Compound	Symmetry	System	experimental value	Functional	Remark	Result
ordered GeSe0.5Te0.5	R3m	-	-	rVV10	without LO-TO splitting	highest zone-center phonon frequency 199 cm⁻¹
PbAsO2I	Cmcm	-	-	HSE	-	calculated band gap 2.75 eV
YInO3	R3c	-	YInO3 (P63cm): band gap 3.8 eV (powder, diffuse reflectance edge)	LDA	-	calculated band gap 2.64 eV
La2C2N4ClF	Pm	-	-	r²SCAN	without LO-TO splitting	highest zone-center phonon frequency 2081 cm⁻¹
CuBS2	I-42d	+1% uniaxial strain along [110], other dimensions held	-	LDA	-	energy relative to the unstrained cell 0.957 meV/atom; uniaxial stress, positive in tension 2.519 GPa
Ga2SiTe	I-42d	-	-	r²SCAN	-	volume 25.8 Å³ per atom
Mn2N	P6_3/mmc	at 6 GPa	-	LDA	-	density of states within about 0.2 eV of the Fermi level 0.810 states/eV per atom
LaY3O8	Cm	-	-	GGA-PBEsol	-	volume 13.1 Å³ per atom